Crystal, Symmetry, Case, Theory, Calculated E_gap [eV], expt.
Li2TeI6, R-3, -, r²SCAN+D3(BJ), 2.18, -
Ca4ZnAl, P4/mmm, "(110) surface, 7.8 Å film", DFT-HSE06, 0.00, -
Ni₂RhSc₄, R3̄m, -, DFT-HSE06, 0.00, -
Zn₅MgSTe₂Se₃, Pm, -, DFT-HSE06, 2.02, -
InCu₂Ca, Pmma, -, DFT-HSE06, 0.00, -
GaInBP₃, Cm, "(010) surface, 3.7 Å film", DFT-PBEsol, 1.61, -
Zn₂AuLaGe, I4mm, "(100) surface, 4.2 Å film", DFT-HSE06, 0.00, -
AlSc₂N₃, -, "thin film exposing the (100) face, about 11 Å thick ({211} on the underlying cubic axes)", DFT (LDA), 0.00, -
RuMo₂Ti₂, I4/mmm, -, DFT-PBEsol, 0.00, -
Ti₂Y₂O₅S₂, I4/mmm, -, HISS, 2.49, "band gap 1.9 eV (Ruddlesden-Popper type layered perovskite, tetragonal, powder, UV-vis diffuse reflectance spectroscopy)"
MnHf₂O₃, P6̄2c, -, SOGGA11, 0.00, -
RhHfGe, P6̄2m, "(101̄0) surface, 22.7 Å film", MS-B86bl, 0.00, -
HgCdMgTe₃, Cm, "(010) surface, 6.9 Å film", DFT-HSE06, 2.27, -
Pd₃Ti₃Ge₂Si, P6̄2m, "(101̄0) surface, 5.7 Å film", HSEsol, 0.00, -
SnNbTe₃Se, Pm, -, r²SCAN-L, 0.00, -
KO₃I, P2₁/m, "(100) surface, 8.3 Å film", WC, 3.53, "bulk KO3I (P1): optical gap 4.02 eV (single crystal, 298 K, optical absorption edge)"
SnGaPt₄, P4/mmm, "(101) surface, 6.8 Å film", DFT-HSE06, 0.00, -
AlInAuCuTe₄, C2, -, DFT-HSE06, 0.79, -
GaCu₂PdSc₄, R3̄m, "(101̄0) surface, 4.0 Å film", DFT-HSE06, 0.00, -
CoCuSn4, P4/mmm, "(101) surface, 10.8 Å film", DFT-PBEsol, 0.00, -
ThBaSb₂, R3̄m, "(112̄0) surface, 4.6 Å film", HISS, 1.67, -
Ni₃PdB₂, Fmm2, -, DFT-HSE06, 0.00, -
Zn₂AuZr, -, "thin film exposing the (110) face, about 9 Å thick", DFT-HSE06, 0.00, -
SnPdAuAg, P3m1, "(112̄0) surface, 6.2 Å film", HSE03, 0.00, -